{"formula": "trigonal chromium disulfide", "sg": "P-3m1", "xc": "OFR2", "remark": "doubtful: it includes the strain energy of another functional's geometry", "E_form [eV/atom]": -0.72}
{"formula": "W5MoNi2", "sg": "P-4m2", "xc": "r2SCAN", "lattice parameter a [angstrom]": 4.895, "unit-cell parameter c [angstrom]": 4.856, "D_calc [g/cc]": 16.16, "average nearest-neighbor distance [angstrom]": 2.509}
{"formula": "CuPN2", "sg": "I-42d", "case": "-0.8% uniaxial strain along [001]", "xc": "HSE06", "computed minimum direct band gap [eV]": 3.759, "median optical transition energy E_med [eV]": 10.16, "ΔE vs. the undeformed cell [meV atom⁻¹]": 0.433, "uniaxial stress σ (positive in tension) [GPa]": -1.648}
{"formula": "rhombohedral Tl3WO3F3", "sg": "R3", "case": "under an applied pressure of 2 GPa", "xc": "HSE06", "volume change [%]": -6.607}
{"formula": "trigonal IrCoPbO6", "sg": "P-31c", "xc": "PBEsol+DMFT", "largest paramagnetic-state d-shell local moment at long times [μ_B]": 0.072, "instantaneous d-shell moment (maximum over sites) [μ_B]": 1.220, "m*/m_band": 1.032}
{"formula": "hexagonal zinc monoselenide", "sg": "P63mc", "case": "uniaxial strain ε = -2.4% along [11-20]", "xc": "PET-MAD-S 1.6+D3(BJ) (machine-learned potential)", "ΔE vs. the undeformed cell [meV atom⁻¹]": 3.531, "uniaxial stress σ (positive in tension) [GPa]": -2.107}
{"formula": "C6H8N2O2", "sg": "P21/c", "case": "+2.4% biaxial strain in the (001) plane", "xc": "r²SCAN+D4", "computed minimum direct band gap [eV]": 2.494}
{"formula": "Sr2Nb2O7", "sg": "Cmc21", "xc": "SevenNet-0 (machine-learned potential)", "average volume per atom [Å³ per atom]": 14.5, "experiment": "volume 13.58 Å³/atom (diffraction)"}
{"formula": "hexagonal Zr3Ti3Sn2Si", "sg": "P-62m", "xc": "r²SCAN+SOC", "computed band-gap energy [eV]": 0.00}
{"formula": "tetragonal Fe2Co", "sg": "I4/mmm", "xc": "PBEsol", "E_form [eV/atom]": -0.02}
{"formula": "rhombohedral strontium fluorotitanate", "sg": "R-3m", "case": "cell parameters taken from SrCrF6", "xc": "r2SCAN", "bulk modulus B0 [GPa]": 83}
{"formula": "Pb3ZnSTe3", "sg": "R3m", "xc": "TPSSh", "computed minimum direct band gap [eV]": 1.611}
{"formula": "Sc6RuSe2", "sg": "P-62m", "xc": "r2SCAN", "D_calc [g/cc]": 4.851, "average nearest-neighbor distance [angstrom]": 2.792, "lattice parameter a [angstrom]": 7.448, "unit-cell parameter c [angstrom]": 3.768, "average distance from the Se site to its 9 nearest neighbors [angstrom]": 2.924}
{"formula": "SnSi3O8", "sg": "C2", "case": "+4.5% biaxial strain in the (001) plane", "xc": "r2SCAN", "CBM effective mass [m_e]": 0.78}
{"formula": "TiW6Al", "sg": "R-3m", "xc": "PBEsol", "remark": "without LO-TO splitting", "top zone-centre optical mode [cm^-1]": 317}
{"formula": "tetragonal HfMn2Sb2", "sg": "I4/mmm", "xc": "HSEsol", "average volume per atom [Å³ per atom]": 20.2}
{"formula": "orthorhombic Sn2SeTe", "sg": "Pmn21", "case": "uniaxial strain ε = +2.4% along [100]", "xc": "evGW@r²SCAN", "computed minimum direct band gap [eV]": 1.030}
{"formula": "tetragonal HfIrFeB2", "sg": "I-4m2", "xc": "BLYP", "computed band-gap energy [eV]": 0.00}
{"formula": "monoclinic C13H10N4O5", "sg": "C2", "xc": "r²SCAN+D4", "computed minimum direct band gap [eV]": 2.125}
{"formula": "Ge5SnS5Se", "sg": "P3m1", "case": "at 4.5 GPa", "xc": "r2SCAN", "average volume per atom [Å³ per atom]": 19.9}
{"formula": "Na3PuO4", "sg": "Fmmm", "case": "+3.6% biaxial strain in the (001) plane", "xc": "PBE0", "largest local magnetic moment (spin contribution) [μ_B]": 2.750, "ΔE vs. the undeformed cell [meV atom⁻¹]": 13.67, "direction-averaged in-plane stress σip (positive for tension) [GPa]": 4.431}
{"formula": "orthorhombic Ba2SrCu3In9", "sg": "Fmm2", "xc": "PET-MAD-S 1.6 (machine-learned potential)", "isotropic shear modulus μ (Hill approximation) [GPa]": 28.77, "aggregate Young's modulus Y (VRH) [GPa]": 72.58, "Hill-averaged Poisson ratio": 0.261, "polycrystalline longitudinal elastic wave velocity vl [km s⁻¹]": 3.614, "S-wave velocity of the polycrystalline material [km s⁻¹]": 2.055, "θD from the mean sound velocity [K]": 230.2}
{"formula": "C17H22B10", "sg": "P-1", "case": "at 2 GPa", "xc": "r²SCAN+D3(BJ)", "lattice parameter a [angstrom]": 6.474, "lattice parameter b [angstrom]": 11.37, "unit-cell parameter c [angstrom]": 12.01, "D_calc [g/cc]": 1.403, "average nearest-neighbor distance [angstrom]": 1.162, "shortest H–neighbor distance in the first coordination shell [angstrom]": 1.076, "experiment": "C17H22B10 (P-1): a = 6.971, b = 11.76, c = 12.98 Å (single crystal, 293 K, single-crystal X-ray diffraction, on the paper's own axes)"}
{"formula": "hexagonal BaGe3O4", "sg": "P-62c", "case": "(10-10) in-plane biaxial strain of +1.6%", "xc": "PET-OMat-S (machine-learned potential)", "ΔE vs. the undeformed cell [meV atom⁻¹]": 2.651, "direction-averaged in-plane stress σip (positive for tension) [GPa]": 1.260}
{"formula": "Ba2LaRhO6", "sg": "C2/m", "xc": "r2SCAN", "magnetic moment [μB per atom]": 0.20}
{"formula": "monoclinic AcLaTl2Te3Se", "sg": "C2/m", "xc": "HSE06", "average volume per atom [Å³ per atom]": 38.2}
{"formula": "hexagonal nickel disulphide", "sg": "P63mc", "case": "uniaxial strain ε = -2.4% along [11-20]", "xc": "HSE06+D3(BJ)", "DOS within ~0.2 eV of EF [states/eV per atom]": 0.188}
{"formula": "rhombohedral Li4CuBr5", "sg": "R3m", "case": "uniaxial strain ε = -1% along [11-20]", "xc": "HSE06", "unit-cell parameter c [angstrom]": 50.59, "D_calc [g/cc]": 3.310, "average nearest-neighbor distance [angstrom]": 2.513, "shortest Cu–neighbor distance in the first coordination shell [angstrom]": 2.488, "maximum first-shell bond length around copper [angstrom]": 2.501, "⟨ε⊥⟩ [%]": 0.324}
{"formula": "tetragonal Mn3Ir", "sg": "I4/mmm", "xc": "MACE-MPA-0 (machine-learned potential)", "average volume per atom [Å³ per atom]": 12.2}
{"formula": "tetragonal Ti4AuAl3", "sg": "P4/mmm", "case": "cell parameters taken from Ti4AuIn3", "xc": "r²SCAN+SOC", "computed band-gap energy [eV]": 0.00}
{"formula": "monoclinic C4H3Cl2NS", "sg": "P21/c", "case": "under an applied pressure of 6 GPa", "xc": "RS-DDH", "computed band-gap energy [eV]": 4.69}
{"formula": "rhombohedral Cr2GaN", "sg": "R-3m", "xc": "MACE-MPA-0 (machine-learned potential)", "remark": "without LO-TO splitting", "top zone-centre optical mode [cm^-1]": 434}